(NH4)2PtI6 (Fm-3m): calculated and measured properties

Density. Calculations give 4.81 g/cm³ with r²SCAN+rVV10. In the lab it is 4.61 g/cm³ (298 K).

Band gap. Calculations give 0.36 eV with r²SCAN+rVV10 and 0.92 eV with HSE06. Measurements give 1.36 eV (cubic vacancy-ordered double perovskite, UV-vis absorption).